Calculated properties

| Formula | Symmetry | System | Functional | Remark | Result | expt. |
|---|---|---|---|---|---|---|
| Ba2CaMoO6 (barium calcium molybdenum oxide) | I4/m | - | LDA | - | min. optical phonon freq. at Γ (imag. as negative) 51.39 1/cm; direction-averaged optical dielectric constant 4.935; mean long-wavelength refractive index 2.221; n_e − n_o 0.014 | - |
| Na6AsBi | P-6m2 | - | PBEsol | without LO-TO splitting | highest phonon wavenumber at q = 0 (without LO–TO splitting) 207 1/cm | - |
| Ge4S2SeTe | Pm | +2% biaxial strain in the (001) plane, other dimensions held | LDA | - | calculated lowest direct bandgap 0.388 eV | - |
| ZrPCl | P3m1 | +1.6% biaxial strain in the (0001) plane, other dimensions held | LDA (VWN) | - | calculated lowest direct bandgap 1.879 eV | - |
| KCo3F7 (potassium cobalt fluoride) | C2/c | - | r2SCAN | - | largest local magnetic moment (spin contribution) 2.790 μ_B | - |
| ZrN | P63/mmc | - | RPBE | - | density of states within about 0.2 eV of the Fermi energy 0.281 states/eV per atom | - |
| InAl3O6 (indium aluminum oxide) | R3 | +1.5% biaxial strain in the (11-20) plane | PBEsol | - | energy difference ΔE with respect to the unstrained lattice 4.834 meV per atom; mean in-plane stress (negative in compression) 5.656 GPa | - |
| Ru3NiGeSi3 | Pm | - | LDA | - | density of states within about 0.2 eV of the Fermi energy 0.387 states/eV per atom | - |
| YPbPS | P4/mmm | - | PW91 | - | ΔH_f -1.09 eV/atom | - |
| Hf5NbN6 (hafnium niobium nitride) | C2/m | +2% uniaxial strain along [100], other dimensions held | PBEsol | - | mean NN distance 2.224 Å; shortest N–X distance (X in the first shell) 2.198 Å; longest N bond length in the first coordination shell 2.318 Å | - |
| MgAl | P4/mmm | - | PBEsol | - | average volume per atom 18.9 A^3/atom | - |
| Zn4SnGeSi2N8 | P1 | - | PBEsol | - | lattice parameter a 5.178 Å; unit-cell edge length b 5.427 Å; lattice parameter c 6.419 Å; volumetric mass density 5.718 g cm⁻³; mean NN distance 1.854 Å | - |
| hexagonal Ni2In | - | at 6 GPa | PBEsol | - | average volume per atom 13.0 A^3/atom | Ni2In (P63/mmc) at ambient pressure: volume = 13.56 Å³/atom (diffraction) |
| Zn3Ga2O6 (zinc gallium oxide) | R3m | - | PBE | - | lattice parameter a 3.239 Å; lattice parameter c 42.12 Å; volumetric mass density 5.618 g cm⁻³; mean NN distance 1.981 Å; shortest Zn–X distance (X in the first shell) 1.992 Å; longest Zn bond length in the first coordination shell 1.999 Å | - |
| CdHgAsI | R3m | -3% biaxial strain in the (0001) plane | LDA | - | lattice parameter a 4.305 Å; lattice parameter c 22.70 Å; volumetric mass density 7.038 g cm⁻³; mean NN distance 2.600 Å; shortest Cd–X distance (X in the first shell) 2.514 Å; longest Cd bond length in the first coordination shell 2.514 Å | - |
| C15 ZrMo2 | - | +0.8% biaxial strain in the (001) plane | PBEsol | - | average volume per atom 17.9 A^3/atom | unstrained ZrMo2 (Fd-3m): volume = 17.92 Å³/atom (diffraction) |